DFT results

TlAuF4 (P4/mbm) / an optimally tuned hybrid (PBE-based, with a spin-orbit correction) / calculated band gap indirectness (E_dir − Eg) from the optimally tuned hybrid 0.17 eV
SmAgB₄O₈ (P2₁2₁2) / r²SCAN / crystal density 4.46 g/cc / energy relative to competing phases 62 meV atom⁻¹
Cs-Zn-Sn compound Cs₂ZnSn (Cmcm) / HSE06 / calculated minimum direct band gap 1.06 eV
cadmium gold iodide CdAuI₃ (I4₁22) / PBE / formation energy from the elements -0.38 eV atom⁻¹
Sc-Al compound ScAl₂ (P6/mmm) / r2SCAN, harmonic / lowest Γ-point optical phonon frequency (r2SCAN, negative if imaginary) 149 cm^-1 / r2SCAN maximum zone-center phonon frequency without the nonanalytic correction 382 cm^-1 / minimum r2SCAN phonon frequency at cell-doubling zone-boundary points (negative if imaginary) 79 cm^-1 / most negative vibrational frequency with the r2SCAN meta-GGA (0 if all frequencies are real) 0 cm^-1 / maximum phonon wavenumber at the r2SCAN level 409 cm^-1 / mode-averaged phonon frequency ω_avg from the r2SCAN meta-GGA 240 cm^-1
copper chromium fluoride CuCrF₆ (R-3) / r2SCAN+U / formation energy from the elements -2.33 eV atom⁻¹
Cs₂FeIF₆ (P4/m) / r2SCAN+U / formation energy from the elements -2.38 eV atom⁻¹
barium aluminate (BaAl₂O₄) (P6₃22) / r²SCAN / crystal density 4.06 g/cc; vs lab value: BaAl2O4 (P63): density 3.99 g/cm³
chromium borate (CrBO₃) (R-3c), double counting: following, kelvin: 600 / PBEsol+DMFT at 600 K, paramagnetic / DMFT band gap in the paramagnetic phase 2.7 eV / maximum persistent local magnetic moment along one axis in the paramagnetic state (DMFT) 3.0 μB / largest unscreened (instantaneous) local moment along one axis within DMFT 3.10 μB
Ni(ClO4)2 (R-3) / G0W0@HSE06 / spin-conserving Eg^dir (G0W0/HSE06) 7.65 eV / splitting between majority- and minority-spin conduction band edges in HSE06-based G0W0 1.77 eV / G0W0 quasiparticle band gap with an HSE06 starting point 7.60 eV / VBM spin splitting (G0W0, HSE06 starting point) 0.04 eV
copper nickel oxide CuNi₄O₅ (I4/m) / r²SCAN / site magnetic moment (max.) 1.57 μB / μ0M 0.00 T / energy of the lowest non-ferromagnetic order relative to the ferromagnetic state -109 meV per magnetic atom
LuTaO4 (Pnc2) / HSE06 / formation energy from the elements -3.32 eV atom⁻¹
barium titanium sulfide (BaTiS₃) (P6₃mc) / HSE06 / calculated minimum direct band gap 0.63 eV; vs lab value: BaTiS3 (quasi-1D hexagonal, P63cm): band gap 0.35 eV (polarised infrared transmission)
Mg-Mn-Pt-Sn compound MgMn₂Pt₄Sn (Cmmm) / PBE / formation energy from the elements -0.51 eV atom⁻¹
tantalum rhenium osmium silicide TaReOsSi (F-43m) / r²SCAN / B0 306 GPa
BaAl₂Sb₂O₇ (R32) / r²SCAN / magnetization M 0.00 μB/atom